First-principles data

Task: estimate the DFT-PBEsol result for IrRbCs2Cl6 [Fm-3m].
Answer: shear modulus (Hill average) 7.98 GPa, Young's modulus (Hill average) 21.25 GPa, elastic constant C11 51.82 GPa, elastic constant C12 5.73 GPa and elastic constant C44 3.17 GPa

Task: estimate the DFT-PBEsol result for FeTi4 [I4/m] (at 3 GPa).
Answer: lowest optical phonon at the zone centre (negative if imaginary) 100.2 cm⁻¹

Task: estimate the DFT-PBEsol result for LuCaS2 [P63/mmc].
Answer: formation energy -2.1 eV/atom

Q: What does HSE06+D3(BJ) give for CeHCl2 [P63/mmc]?
A: The magnetic moment is 0.2 μB/atom.

Task: estimate the DFT-PBEsol result for Rb3AlGa2O6 [C2/m].
Answer: volume 13 Å³/atom

Task: estimate the DFT-PBEsol result for D022 Al3Ta.
Answer: lowest optical phonon at the zone centre (negative if imaginary) 162.6 cm⁻¹

Task: estimate the rev-vdW-DF2 result for 2H-WS2 [P63/mmc] (at 4 GPa).
Answer: lowest optical phonon at the zone centre (negative if imaginary) 37.28 cm⁻¹, mean lattice thermal conductivity at 300 K 128.4 W/(m K), lattice thermal conductivity across the c axis at 300 K 187.2 W/(m K), lattice thermal conductivity along the c axis at 300 K 10.62 W/(m K) and mean lattice thermal conductivity at 300 K with a single isotope of each element 183.3 W/(m K)
In experiments on WS2 (P63/mmc) at ambient pressure, the thermal conductivity is 53 W/(m K) (bilayer), the thermal conductivity is 124 W/(m K) (in the basal plane, 295 K) and the thermal conductivity is 2.9 W/(m K) (along c, 295 K, frequency-domain thermoreflectance).

Task: estimate the DFT-r2SCAN result for chalcopyrite ZnSiN2 (ε_biax = +2.4% in the (001) plane).
Answer: lattice constant a 4.550 Å, lattice constant c 8.074 Å, density 4.826 g/cm³, mean distance to the nearest neighbour 1.832 Å, shortest distance from Si to its first shell of neighbours 1.753 Å and longest distance from Si to its first shell of neighbours 1.753 Å